| Compound | Symmetry | System | Method | Remark | Result | expt. |
|---|---|---|---|---|---|---|
| monoclinic dibismuth tetroxide | C2/c | (100) surface, atoms: as cut, against: InP | band alignment in G0W0 (on r2SCAN's bands) | - | IP (G0W0) 4.32 eV; G0W0 electron affinity 2.18 eV; G₀W₀ CBO vs. InP 2.36 eV; G0W0 hole injection barrier from InP -1.66 eV; lower of the electron and hole barriers from InP (G0W0) -1.66 eV | - |
| Mn2CrSbO6 | R3 | start: HSE06 | spin-polarised G0W0 from HSE06 | - | energy of the lowest unoccupied d state relative to the CBM (G0W0 on HSE06) 1.44 eV | - |
| tetragonal Ca5Sn3O | I4/mcm | - | r²SCAN | the magnetic order is undecided | magnetic moment per atom 0.05 μ_B/atom | - |
| hexagonal TaV | P63/mmc | - | r²SCAN | - | calculated energy gap 0.00 eV | - |
| tetragonal MgTiGa2 | P4/mmm | (100) surface | r²SCAN | - | γ_surf 1.19 J/m2 | - |
| hexagonal ZrNbN2 | P63/mmc | (10-11) surface | r²SCAN | - | γ_surf 1.81 J/m2 | - |
| orthorhombic BaSbO2Cl | Cmcm | - | DD-r2SCANH with spin-orbit coupling | - | calculated energy gap 5.05 eV | - |
| orthorhombic Ho3NiSi2 | Pnma | - | r²SCAN | - | crystal density 7.93 g/cm3; decomposition energy (negative if stable) -26 meV atom⁻¹; density of states at the Fermi level 0.45 per eV per atom | - |
| cubic Ni2GaO4 | Fd-3m | temperature: 1600 | PET-OMat, by classical dynamics | - | mean CLTE, 300 K to 1600 K (MD, universal potential) 12.5 10⁻⁶/K | - |
| Nb2IrAl3 | P63/mmc | (10-10) surface | r²SCAN | - | γ_surf 1.92 J/m2 | - |
| monoclinic Na7Sr8Mn8SnH48 | Cm | - | r²SCAN | - | bulk modulus B0 35 GPa | - |
| monoclinic Ag2Ga2Te3S | C2 | - | G0W0 with spin-orbit coupling | - | calculated energy gap 1.39 eV | - |
| orthorhombic rubidium aluminate | Pbca | - | r²SCAN | - | V/N 15.4 Å³ per atom | RbAlO2 (Fd-3m): volume 15.47 Å³/atom (diffraction) |
| thortveitite (scandium pyrosilicate) | - | (110) surface | HSE06, as a correction to r2SCAN+rVV10 | about 0.6 eV more on a face of like energy | E_vac − E_VBM (HSE06) 8.69 eV; depth of the HSE06 conduction band edge below the vacuum level at the most stable surface 2.27 eV | - |
| monoclinic Na2GeSe3 | P21/c | - | r²SCAN | - | rigidity modulus 10 GPa; Young modulus 25 GPa | - |
| trigonal K2Ge2Si2O7 | P-3m1 | - | r²SCAN | - | crystal density 3.39 g/cm3; decomposition energy (negative if stable) -33 meV atom⁻¹; cohesive energy 5.35 eV per atom | - |
| tetragonal AgCuI2 | I-42d | - | HSE06 | - | calculated smallest direct band-gap energy Eg,dir 2.41 eV | - |
| cubic LiPd7 | Fm-3m | - | r²SCAN | - | crystal density 10.70 g/cm3; decomposition energy (negative if stable) -18 meV atom⁻¹; cohesive energy 3.95 eV per atom; density of states at the Fermi level 1.12 per eV per atom | - |
| tetragonal CuHg2BSe4 | I-42m | - | r2SCAN+rVV10 | - | V/N 22.3 Å³ per atom | - |
| tetragonal Sr3Cu2Sc2O5S2 | I4/mmm | - | r²SCAN | - | V/N 15.3 Å³ per atom | volume 15.42 Å³/atom (diffraction) |
| inverse perovskite Ti3InN | - | (100) surface | r²SCAN | on the Ti2N side of (100), next to In and Ti | r2SCAN dissociative adsorption energy of N2 (adjacent fragments) -2.77 eV | - |
| monoclinic Ag2HgGeTe2S2 | C2 | As_S | the study of a defect (r2SCAN+rVV10, along one configuration coordinate) | - | full width at half maximum of the defect emission at room temperature 0.23 eV; total Huang-Rhys (HR) factor of the defect centre 16.5 | - |
| tetragonal La2YAs2 | P4/mbm | - | r²SCAN | - | V/N 27.5 Å³ per atom | - |
| orthorhombic Pd5InAl2 | Cmmm | - | r²SCAN | - | magnetic moment per atom 0.00 μ_B/atom | - |